Q: What does r²SCAN give for monoclinic ZnMgBe2Ge4N8 [#6]?
A: The cell volume per atom is 10 Å³/atom.

Q: What does r²SCAN give for Ga3Al2N2As3 [R3m]?
A: The cell volume per atom is 18 Å³/atom.

Q: What does HSE give for orthorhombic Hg2Cd2MgTe5 [#44]?
A: The cell volume per atom is 35 Å³/atom.

Task: estimate the r²SCAN result for LaY3Si4 [Cm].
Answer: cell volume per atom 23 Å³/atom

Task: estimate the r²SCAN result for monoclinic Ni2CoAl12 [#12].
Answer: cell volume per atom 15 Å³/atom

Q: What does r²SCAN give for cubic CoPSe [#198]?
A: The cell volume per atom is 15 Å³/atom.

Task: estimate the PET-OMat-S (machine-learned potential) result for monoclinic ordered TlBr0.8I0.2 [#12].
Answer: cell volume per atom 40 Å³/atom

Task: estimate the GGA-PBEsol result for tetragonal Ta2ZrHfSi2 [#107].
Answer: cell volume per atom 18 Å³/atom

Task: estimate the PET-OMat-S (machine-learned potential) result for monoclinic Cd2ZnBe2SSe4 [#8].
Answer: cell volume per atom 22 Å³/atom

Q: What does r²SCAN give for TaGe2 [Fmmm]?
A: The cell volume per atom is 16 Å³/atom.
In experiments on TaGe2 (P6222), the volume is 15.79 Å³/atom (diffraction).

Q: What does SevenNet-l3i5 (machine-learned potential) give for Mn6Fe6Pt2CoNi [I4mm]?
A: The cell volume per atom is 12 Å³/atom.

Q: What does GGA-PBEsol give for TiNb2CN2 [I4/mmm]?
A: The cell volume per atom is 10 Å³/atom.

Task: estimate the r²SCAN result for orthorhombic PtIrB4 [#25].
Answer: cell volume per atom 10 Å³/atom

Q: What does HSE give for trigonal InAl2Si3C3N3 [#157]?
A: The cell volume per atom is 11 Å³/atom.

Q: What does PET-OMat-S (machine-learned potential) give for Mn5Fe2Ni3 [P4/mmm]?
A: The cell volume per atom is 12 Å³/atom.

Task: estimate the HSE result for monoclinic Ga2AlWHf2 [#12].
Answer: cell volume per atom 17 Å³/atom

Task: estimate the GAM result for rhombohedral AuBa2S2Br [#166].
Answer: cell volume per atom 39 Å³/atom

Q: What does r²SCAN give for monoclinic BaSbO3 [#12]?
A: The cell volume per atom is 15 Å³/atom.

Task: estimate the GGA-PBEsol result for rhombohedral TaHf2VC4 [#166].
Answer: cell volume per atom 11 Å³/atom

Task: estimate the PET-OMAD-S (machine-learned potential) result for orthorhombic ordered PbSi1.5Ge2.5 [#44].
Answer: cell volume per atom 25 Å³/atom

Task: estimate the PET-OMAD-S (machine-learned potential) result for orthorhombic GaIn2Ba [#38].
Answer: cell volume per atom 27 Å³/atom

Q: What does MACE-MPA-0 (machine-learned potential) give for Fe5Co4 [I4/mmm]?
A: The cell volume per atom is 12 Å³/atom.

Task: estimate the rev-vdW-DF2 result for monoclinic Ti3TeSe2 [#12] (remark: doubtful: it relaxed to a cell whose proportions differ from the given one's by over 8%).
Answer: cell volume per atom 20 Å³/atom

Q: What does HSE give for monoclinic NaHCl2 [#12]?
A: The cell volume per atom is 24 Å³/atom.